Ru2BiRbO6 (space group P4/mmm, No. 123) (in the KBiRu2O6 lattice) was studied in PBE, where its DOS near EF (about ±0.2 eV) equals 0.507 states/eV per atom.
bcc Fe (space group Im-3m, No. 229) was studied in PBEsol, where its DOS near EF (about ±0.2 eV) equals 0.946 states/eV per atom, its Fermi velocity averaged over the Fermi surface equals 4.164 10⁵ m/s, its spin polarisation near the Fermi level equals 44.95 %, its G_VRH equals 103.9 GPa, its Young's modulus (Voigt–Reuss–Hill average) equals 269.8 GPa and its elastic constant C11 equals 325.2 GPa. Experimentally, it has a shear modulus of 81 GPa (industrial pure iron), a Young's modulus of 212 GPa (polycrystal, 293 K, flexural resonance) and a C11 of 237 GPa (bcc, 250 K).
Within PBE, ZrMoN2 (space group P-6m2) is found to have an enthalpy of formation of -0.91 eV/atom.
Within HSE06@PBE, ordered In0.5Ga0.5N (space group P3m1, No. 156) is found to have a theoretical minimum direct band gap of 1.336 eV. Experiment gives In0.5Ga0.5N (alloy, wurtzite, P63mc) a band gap of 1.75 eV (film, 295 K, optical absorption).
MgGeAs2 (space group I-42d) was studied in r²SCAN+D3(BJ), where its elastic constant C13 equals 51.73 GPa, its elastic constant C33 equals 76.66 GPa, its elastic constant C44 equals 42.87 GPa, its νH equals 0.297, its longitudinal wave velocity of the polycrystalline aggregate equals 4.924 km s⁻¹ and its transverse acoustic velocity vT in polycrystalline form equals 2.646 km s⁻¹.
Within PBEsol, Ti3SrBa2O9 (space group P-3m1, No. 164) is found to have a conduction-band effective mass of 0.54 mₑ.
Within SevenNet-0 (machine-learned potential), IrRu2TiO8 (space group Pmmm, No. 47) is found to have a mean atomic volume of 10.9 Å3/atom.
Within AM05, Ga5P4As (space group Cm) is found to have an enthalpy of formation of -0.39 eV/atom.
VNb2N3 (space group P-3m1, No. 164) (under an applied pressure of 1.5 GPa) was studied in PBEsol, where its mean atomic volume equals 9.8 Å3/atom.
Within PET-OMAD-S (machine-learned potential), GeSi2N4 (space group Pm, No. 6) is found to have a mean atomic volume of 11.1 Å3/atom.
A15 GaNb3 (space group Pm-3n, No. 223) was studied in PBEsol, where its density ρ equals 8.631 g/cm^3, its nearest-neighbor distance averaged over all atoms equals 2.635 angstrom, its cell parameter a equals 5.118 angstrom and its Nb-site bond length averaged over the 14 nearest neighbours equals 2.974 angstrom. As measured, it has a = 5.171 Å (Cr3Si type, annealed).
ordered SnS0.25Se1.75 (space group Pm, No. 6) was studied in r²SCAN, where its DOS near EF (about ±0.4 eV) equals 0.205 states/eV per atom.
Within PET-MAD-S 1.6 (machine-learned potential), ordered Ta0.25Nb0.75N (space group Pmm2, No. 25) (remark: doubtful: it relaxed to a cell whose proportions differ from the given one's by over 8%) is found to have a minimum optical phonon frequency ω_min at the Γ point (imaginary modes negative) of 85.93 cm-1.
trirutile Cr2TeO6 (-0.75% (001) biaxial strain) was studied in PBE (remark: not the ground state), where its net magnetization equals 0.66 μB/atom.
Within MACE-MPA-0 (machine-learned potential), NbZr2CN2 (space group Cm, No. 8) (ordered, space group Cm, 44% unlike pairs) is found to have an enthalpy of formation of -0.94 eV/atom.
3C-SiC (space group F-43m) (-0.5% biaxial strain in the (001) plane) was studied in Tersoff (force field), where its strain energy equals 0.780 meV per atom and its average in-plane stress (tensile positive) equals -2.494 GPa.